First-principles data

Within LDA+U, HfO$_{6}$Sn$_{2}$Ti (#38) is found to have an average volume per atom of 13 Å³ per atom.
Within rev-vdW-DF2, SSeSn$_{4}$Te$_{2}$ (#6) is found to have a mass density of 5.855 g/cm³, a mean distance to the closest neighbouring atom of 2.923 Å, an a of 4.465 Å, a cell parameter along the b axis of 4.340 Å, a c lattice constant of 12.31 Å and a conventional unit cell angle β of 91.02 °.
Measurements on CrSb (P63/mmc) find an ordered moment of 2.7 μB (B8_1 (NiAs type), for Cr, given as 2S, below Neel point, neutron diffraction). Within PW91, NiAs-type CrSb (initialized in the P63/mmc phase) is found to have a DOS within ~0.4 eV of E$_{F}$ of 0.573 states/eV per atom, a spin polarization around the Fermi energy of 34.44 % and a largest local spin magnetic moment μ$_{spin}$ of 2.674 μB.
WMo3 (Pmma) was studied in PET-MAD-S 1.6 (machine-learned potential), where its E$_{f}$ equals 0.0 eV per atom.
AsCd$_{2}$PTe$_{6}$ (#8) (uniaxial strain ε = -1.5% along [010]) was studied in PBE+D3(BJ), where its longest Te bond length in the first coordination shell equals 2.576 Å.
Within DFT-PBEsol, CsGeCl3 (R3m) (remark: doubtful) is found to have a static k value of 20.
When unstrained AlSb (zincblende, F-43m) is measured, the hole mass is 0.4 m_e (300 K). Within DFT-PBE, AlSb (#216) (+3% equibiaxial strain in (001), other strain components zero) is found to have a hole effective mass (harmonic mean over directions) of 0.121 m₀, an energy difference ΔE with respect to the unstrained lattice of 17.65 meV/atom and an average of the two in-plane principal stresses (tension taken as positive) of 2.922 GPa.
In experiments on FeO3Ti (R-3), the ordered moment is 4 μB (for Fe, approximate, neutron diffraction). Within DFT-PBEsol, FeO$_{3}$Ti (#63) is found to have a DOS within ~0.2 eV of E$_{F}$ of 0.418 states/eV per atom, a spin polarization around the Fermi energy of -99.61 %, a largest local spin magnetic moment μ$_{spin}$ of 3.601 μB and a total energy with respect to the Pnma structure of 29.04 meV/atom.
Within PET-MAD-S 1.6 (machine-learned potential), N$_{3}$NbZr$_{2}$ (#164) (-1% equibiaxial strain in (0001)) is found to have an average volume per atom of 12 Å³ per atom.
CrMoO6 (P21/m) (-1.5% biaxial strain in the (001) plane) was studied in rev-vdW-DF2, where its longest Mo bond length in the first coordination shell equals 1.906 Å and its strain perpendicular to the (001) plane equals 2.359 %.
In the lab, Mg2Pb (Fm-3m) shows a volume of 26.38 Å³/atom (293 K, diffraction). antifluorite Mg$_{2}$Pb was studied in DFT (r2SCAN), where its average volume per atom equals 26 Å³ per atom.
When Lu2O3 (cubic, Ia-3) is measured, the band gap is 5.8 eV. Within hybrid DFT (HSE06), Lu2O3 (P-4m2) is found to have a calculated VBM–CBM gap of 2.6 eV.
Within DFT-PBEsol, Hf$_{3}$N$_{4}$Ti (#166) (+3% equibiaxial strain in (0001), other strain components zero) is found to have a DOS within ~0.2 eV of E$_{F}$ of 0.338 states/eV per atom, an energy difference ΔE with respect to the unstrained lattice of 36.85 meV/atom and an average of the two in-plane principal stresses (tension taken as positive) of 17.18 GPa.
Fe$_{2}$Ni$_{9}$Pt (#123) was studied in EAM (force field), where its single-crystal elastic constant C44 equals 116.6 GPa, its isotropic Poisson ratio (VRH) equals 0.323, its polycrystalline longitudinal sound velocity equals 5.111 km/s, its shear sound speed (polycrystalline) equals 2.614 km/s and its Debye characteristic temperature from elastic data equals 390.1 K.
Ag2LiScCl6 (Fm-3m) (at 6 GPa) was studied in DFT-PBEsol, where its calculated lowest direct bandgap equals 1.548 eV.
Ge$_{2}$NiPt (#11) (+0.5% equibiaxial strain in (001)) was studied in SCAN, where its DOS within ~0.2 eV of E$_{F}$ equals 0.336 states/eV per atom.
Within GFN1-xTB (tight binding), Ge$_{7}$Si (#25) (under +0.75% shear between [100] and [010]) (remark: without LO-TO splitting) is found to have a highest phonon wavenumber at q = 0 (without LO–TO splitting) of 310 cm⁻¹.
Within rigid-ion Morse (force field), TiSiO4 (C2) (+2% biaxial strain in the (001) plane, other dimensions held) is found to have an energy difference ΔE with respect to the unstrained lattice of 12.20 meV/atom and an average of the two in-plane principal stresses (tension taken as positive) of 4.689 GPa.
Within DFT-PBE, pyrochlore O$_{7}$Pb$_{2}$Ta$_{2}$ (pressure: 6 GPa) (remark: doubtful) is found to have a hole effective mass (harmonic mean over directions) of 2.019 m₀.
In experiments on unstrained O3SnZn (R3c), the band gap is 3.4 eV. O$_{3}$SnZn (#161) (-3.6% equibiaxial strain in (0001), other strain components zero) was studied in PW91, where its calculated VBM–CBM gap equals 1.5 eV.
Ge$_{2}$N$_{8}$Si$_{3}$Sn (#6) (+1.2% equibiaxial strain in (001)) was studied in HSE06@PBE, where its calculated lowest direct bandgap equals 4.017 eV.
Within GFN1-xTB (tight binding), N$_{8}$PbSi$_{5}$ (#166) (lattice fixed to that of GeSi$_{5}$N$_{8}$) is found to have a single-crystal elastic constant C33 of 536.1 GPa and a single-crystal elastic constant C44 of 167.8 GPa.
Within DFT-PBE, Mg3Zn3S5Te (P3m1) is found to have an average volume per atom of 23 Å³ per atom.
Within DFT-PBE, Ir3NiSi4 (R3) is found to have an average volume per atom of 13 Å³ per atom.